DFT results

## cubic Ni3ZnC (Pm-3m)
GGA-PBE results
V/N: 11 Å³/atom

## orthorhombic Tl4ZrO4 (Pnnm), ISPIN = 1
r²SCAN+rVV10 results
V/N: 20 Å³/atom

## monoclinic Cs4Mn3V4O15 (C2/m)
r²SCAN results
V/N: 19 Å³/atom

## tetragonal Mn2Pd4InSb (P4/mmm)
r²SCAN results
V/N: 16 Å³/atom

## rhombohedral BaPtH6 (R-3m)
r²SCAN results
V/N: 12 Å³/atom

## tetragonal K2MoCl6 (I4/mmm)
r²SCAN results
V/N: 27 Å³/atom
measured: K2MoCl6 (Fm-3m): volume = 26.55 Å³/atom (diffraction)

## LiMn6Bi6 (P-62m)
GGA-PBE results
V/N: 22 Å³/atom

## Tl7Ni2F11 (Imm2)
r²SCAN+U results
V/N: 18 Å³/atom

## orthorhombic Bi2O3 (Pna2_1)
r²SCAN results
V/N: 17 Å³/atom
measured: Bi2O3 (P-421c): volume = 16.88 Å³/atom (diffraction)

## TeO3 (R-3c)
GGA-PBE results
V/N: 12 Å³/atom
measured: volume = 11.35 Å³/atom (diffraction)

## trigonal BaPtSbH (P3m1)
GGA-PBEsol results
V/N: 22 Å³/atom

## RbBa2Ta3O10 (P4/mmm)
r²SCAN+rVV10 results
V/N: 15 Å³/atom